Computed values

With HSE06, we obtain for ScHI2 [P63/mmc, hexagonal] a theoretical smallest direct gap of 3.12 eV and a theoretical SOC-corrected band gap of 2.63 eV.
With HSE06, we obtain for Zr3TiO8 [I-42m] a theoretical smallest direct gap of 5.26 eV, a mass density of 5.67 g/cc and an energy relative to competing phases of 34 meV atom⁻¹.
With HSE06, we obtain for zinc-blende AlAs [F-43m] a theoretical smallest direct gap of 2.88 eV. Measurements on it find a smallest direct gap of 3.02 eV (zincblende, 300 K, earlier measurement quoted from literature).
With HSE06, we obtain for Ba4FeTaO8 [Cmmm, orthorhombic] a theoretical smallest direct gap of 3.22 eV.
With HSE06, we obtain for Ca2CdAs2 [Cm] a theoretical smallest direct gap of 1.43 eV and a theoretical SOC-corrected band gap of 1.34 eV. In the lab, it shows a band gap of 1.0 eV (UV/vis absorption).
With HSE06, we obtain for Ba2SnTe3 [C2/c, monoclinic] a theoretical smallest direct gap of 2.27 eV.
Calculations on CuGa2AsTe2 [I-4m2, tetragonal] with HSE06 yield a theoretical smallest direct gap of 0.93 eV and a theoretical SOC-corrected band gap of 0.74 eV.
With HSE06, we obtain for In2ZrSe3 [P21/m, monoclinic] a theoretical smallest direct gap of 0.66 eV and a theoretical SOC-corrected band gap of 0.59 eV.
Calculations on NdLuO3 [Pnma] with HSE06 (remark: 4f levels left out) yield a theoretical smallest direct gap of 6.24 eV.
With HSE06, we obtain for CsAlSiO4 [Pnma, orthorhombic] a theoretical smallest direct gap of 6.30 eV and a theoretical SOC-corrected band gap of 6.30 eV.
With HSE06, we obtain for CuIn5S8 [F-43m, cubic] a theoretical smallest direct gap of 1.16 eV. Measurements on CuIn5S8 (alloy, Fd-3m) find a smallest direct gap of 1.62 eV (300 K, photoresponse edge of a surface barrier).
With HSE06, we obtain for Cr2UO6 [P-31m, trigonal] a theoretical smallest direct gap of 2.75 eV and a theoretical SOC-corrected band gap of 2.59 eV.
With HSE06, we obtain for SrMgO2 [Pnma, orthorhombic] a theoretical smallest direct gap of 5.28 eV, a theoretical SOC-corrected band gap of 5.28 eV, a mass density of 4.32 g/cc and an energy relative to competing phases of 101 meV atom⁻¹.
Calculations on Na2Ni(CN)4·3H2O [P-1, triclinic] with HSE06 yield a theoretical smallest direct gap of 4.12 eV.
Calculations on InAsTe [Pnma] with HSE06 yield a theoretical smallest direct gap of 0.77 eV.
Calculations on Cu2CdGeTeS3 [Cm, monoclinic] with HSE06 yield a theoretical smallest direct gap of 1.26 eV, a mass density of 5.04 g/cc and an energy relative to competing phases of 32 meV atom⁻¹.
Calculations on BaZnF4 [Cmc21] with HSE06 yield a theoretical smallest direct gap of 7.16 eV.
With r2SCAN, we obtain for distrontium copper trioxide (Sr2CuO3) [Immm, orthorhombic] a theoretical smallest direct gap of 1.23 eV. In experiments on Sr2CuO3 (Immm), the optical gap is 1.5 eV (roughly, the absorption edge, at an unstated temperature).
Calculations on Mg2GeSe4 [I-42m, tetragonal] with HSE06 yield a theoretical smallest direct gap of 3.21 eV. Measurements on Mg2GeSe4 (orthorhombic, Pnma) find a band gap of 2.02 eV (single crystal).
Calculations on anti-CdCl2-type dicesium oxide with HSE06 yield a theoretical smallest direct gap of 2.92 eV and a theoretical SOC-corrected band gap of 2.26 eV. Experimentally, it has a smallest direct gap of 2.2 eV (powder, 4.2 K, optical absorption) and a band gap of 2.0 eV (n-type).
Calculations on ErAgSe2 [P212121, orthorhombic] with HSE06 (remark: 4f levels left out) yield a theoretical smallest direct gap of 1.96 eV.
Calculations on Sr4ZrO6 [R-3c] with HSE06 yield a theoretical smallest direct gap of 5.22 eV.
Calculations on zinc-blende beryllium telluride with HSE06 yield a theoretical smallest direct gap of 4.48 eV. Experimentally, it has a smallest direct gap of 4.2 eV.
Calculations on CuAu-I ordered InGaAs2 [P-4m2, tetragonal] with HSE06 yield a theoretical smallest direct gap of 0.63 eV. In the lab, Ga0.5In0.5As (alloy, F-43m) shows a band gap of 0.81 eV.
Calculations on Pb2ZrS4 [Pbam, orthorhombic] with HSE06 yield a theoretical smallest direct gap of 1.79 eV.
Calculations on orthorhombic neodymium gallium oxide with HSE06 (remark: 4f levels left out) yield a theoretical smallest direct gap of 5.67 eV and a theoretical SOC-corrected band gap of 5.60 eV. In the lab, NdGaO3 (Pnma) shows a smallest direct gap of 6.29 eV (generalized ellipsometry) and a band gap of 3.8 eV (single crystal).
With HSE06+D3, we obtain for KMgP [P4/nmm, tetragonal] a theoretical smallest direct gap of 2.96 eV, a mass density of 2.25 g/cc and an energy relative to competing phases of -193 meV atom⁻¹.
Calculations on CuCd2GaSe4 [I-42m, tetragonal] with HSE06 yield a theoretical smallest direct gap of 1.32 eV.
With HSE06, we obtain for Li2ZnSiS4 [Pna21] a theoretical smallest direct gap of 4.70 eV.
With rev-vdW-DF2, we obtain for Ga2SeS [P3m1] a theoretical smallest direct gap of 1.53 eV.
With HSE06, we obtain for NaVO2F2 [P21, monoclinic] a theoretical smallest direct gap of 4.44 eV.
Calculations on As2Te2S [R-3m, rhombohedral] with HSE06 yield a theoretical smallest direct gap of 0.96 eV and a theoretical SOC-corrected band gap of 0.71 eV.